First-principles data

We ran DFT (PBEsol) on B<sub>7</sub>N<sub>5</sub>P<sub>2</sub> (I-4m2) (remark: doubtful) and found that its average high-frequency dielectric constant is 8.277, its lattice thermal conductivity at 300 K, averaged over x, y and z is 184.4 W/(m·K), its lattice thermal conductivity perpendicular to the c axis at 300 K is 224.5 W/(m·K), its average κ<sub>L</sub> at 300 K (isotopically pure) is 207.2 W/(m·K) and its direction-averaged n(0) is 2.877. When SrTaF7 (P21/m) is calculated with r2SCAN meta-GGA, the average high-frequency dielectric constant is 2.392 and the direction-averaged n(0) is 1.546. When Sr2ZrTiN4 (P4mm) is calculated with DFT (PBEsol) (remark: doubtful: two programs disagree under PBEsol), the average high-frequency dielectric constant is 7.948 and the direction-averaged n(0) is 2.819. Experimentally, Hg3Te2Cl2 (I213) has a refractive index of 2.68 (at 700 nm, measured dispersion). When Hg<sub>3</sub>Te<sub>2</sub>Cl<sub>2</sub> (I2<sub>1</sub>3) is calculated with r2SCAN meta-GGA, the average high-frequency dielectric constant is 6.356, the direction-averaged n(0) is 2.521 and the optical birefringence (extraordinary minus ordinary) is 0.000. When Ba2In2O5 (Ima2) (+1% biaxial strain in the (001) plane) is calculated with r2SCAN+D3(BJ)-ATM, the average high-frequency dielectric constant is 4.172 and the direction-averaged n(0) is 2.042. We ran r2SCAN meta-GGA on AlGa<sub>2</sub>BP<sub>4</sub> (Amm2) ([010] axis strained by -4.5%, remaining dimensions unchanged) (remark: doubtful) and found that its average high-frequency dielectric constant is 9.267 and its direction-averaged n(0) is 3.044. When Al<sub>3</sub>In<sub>2</sub>As<sub>3</sub>P<sub>2</sub> (R3m) (under biaxial strain of +1% in the (0001) plane) is calculated with DFT (PBEsol) (remark: doubtful), the average high-frequency dielectric constant is 10.36 and the direction-averaged n(0) is 3.218. We ran r2SCAN meta-GGA on CsClF<sub>6</sub> (R-3) (under biaxial strain of -0.8% in the (0001) plane) and found that its average high-frequency dielectric constant is 2.445, its direction-averaged n(0) is 1.564 and its optical birefringence (extraordinary minus ordinary) is 0.013. When Cs2TeBr4I2 (I4/mmm) is calculated with DFT (PBEsol), the average high-frequency dielectric constant is 4.801 and the direction-averaged n(0) is 2.191. When Ag2AlGaS4 (I-4) is calculated with r2SCAN+D3(BJ)-ATM, the average high-frequency dielectric constant is 5.734, the direction-averaged n(0) is 2.394 and the optical birefringence (extraordinary minus ordinary) is -0.071. When Rb<sub>2</sub>Sb<sub>2</sub>STe<sub>3</sub> (P1) is calculated with r2SCAN meta-GGA, the average high-frequency dielectric constant is 6.400 and the direction-averaged n(0) is 2.530. We ran DFT (PBEsol) on Bi<sub>2</sub>MgSrRb<sub>2</sub> (P-4m2) (remark: doubtful) and found that its average high-frequency dielectric constant is 8.698 and its direction-averaged n(0) is 2.949.